AlAsGaSb [Pmm2], biaxially strained by -2% in the (001) plane by LDA → energy relative to the unstrained cell 6.703 meV/atom, mean in-plane stress, positive in tension -2.195 GPa
CrCuGaMn [P4mm], pressure: 12 GPa by PBEsol → calculated band gap 0.0 eV
In3Ga3N4Sb2 [Cm], +3% biaxial strain in the (100) plane by PBEsol → volume 18 Å³/atom
CdSSe2Zn2 [Cm], [100] axis strained by +1%, remaining dimensions unchanged by HSE06@PBE → calculated band gap 1.8 eV
Co2CuNi [R3m] by PBEsol → density of states within about 0.2 eV of the Fermi level 0.874 states/eV per atom, mean Fermi velocity 3.256 10⁵ m/s, spin polarisation near the Fermi level -60.07 %, largest spin moment on one atom 1.600 μB
InLiO [P4/mmm], +1.5% biaxial strain in the (001) plane, other dimensions held by r²SCAN (remark: without LO-TO splitting) → highest zone-center phonon 374 cm-1
BiO10Sb2Ta [Amm2] by PBEsol → calculated smallest direct gap 1.057 eV
GaIn2O6Sc [P-6m2] by r²SCAN → bulk modulus 182 GPa
Al2As3Ga2P [P-4m2], biaxially strained by +1% in the (001) plane by LDA → electron effective mass 0.09 m_e
MoSSe, sheet by GFN1-xTB (tight binding) → mean in-plane Young's modulus of the sheet 76.30 N/m
GeScSbSe2Te2 [I-4m2], -1.2% uniaxial strain along [001] by PBE → volume 28 Å³/atom
Mo2O8Zr [P-3m1], +1.5% (0001) biaxial strain, out-of-plane dimension fixed by HSE06@PBE → calculated band gap 4.9 eV
rock salt PbSe [Fm-3m] by r²SCAN+rVV10 → volume 29 Å³/atom [measured: volume = 28.67 Å³/atom (298 K, diffraction)]
GeO8Si3 [C2], [010]–[001] shear strain: +2.25% by WC → hole mass (harmonic mean over directions) 2.405 m_e
rock salt GaP by PBEsol+D3 → volume 16 Å³/atom [measured: GaP (F-43m): volume = 20.24 Å³/atom (diffraction)]
GaAlN2 [P3m1], +2% biaxial strain in the (0001) plane by PBEsol → volume 11 Å³/atom
Ge3N8Si3 [Pm], -1% uniaxial strain parallel to [001] by PBE → longest distance from N to its first shell of neighbours 1.863 Å, mean transverse strain 0.285 %
N5TiZr4 [Immm] by PBEsol → formation energy -1.9 eV/atom
GaN6Sc4Y [C2] by PBE → hole mass (harmonic mean over directions) 0.397 m_e, shear modulus (Hill average) 118.6 GPa, Young's modulus (Hill average) 293.1 GPa
AgAlCu [R3m] by r²SCAN (remark: doubtful: it includes the strain energy of another functional's geometry) → formation energy 0.0 eV/atom
Cd2MgS3 [I-4m2] by GLLB-SC → calculated smallest direct gap 3.341 eV
Ru2NbVN4 [Cm], +1.2% biaxial strain in the (001) plane by rev-vdW-DF2 → calculated band gap 0.0 eV
GaSb [I4mm], pressure: 1.5 GPa by rVV10 → lowest optical phonon at the zone centre (negative if imaginary) 131.7 cm⁻¹
Ba8H2OSb4 [I4/mmm] by PET-OMat-S (machine-learned potential) → volume 35 Å³/atom
AlGa2InP4 [Pm], [001] axis strained by +2%, remaining dimensions unchanged by PBE → hole mass (harmonic mean over directions) 0.251 m_e, energy relative to the unstrained cell 3.506 meV/atom, uniaxial stress, positive in tension 2.616 GPa
YCl3, sheet by HSE06 → calculated smallest direct gap 6.604 eV
Al3N2P [Imm2] by PBE (remark: without LO-TO splitting) → highest zone-center phonon 636 cm-1
N2NbTi [I41/amd] by MACE-MPA-0 (machine-learned potential) → energy relative to the P-6m2 structure -90.14 meV/atom
FePd [P63/mmc], biaxially strained by +2% in the (0001) plane by PBEsol → magnetic moment 1.6 μB/atom [measured: unstrained FePd (disordered fcc, Fm-3m): saturation moment per atom = 1.5 μB (298 K, atomically disordered)]
GaN6Sc5 [P-6m2] by HSE06 → calculated smallest direct gap 2.601 eV
SnVS4 [P-3m1] by PBE+D3(BJ) → formation energy -0.5 eV/atom
HfO6Pb2Zr [P4/mmm] by PBEsol → formation energy -2.6 eV/atom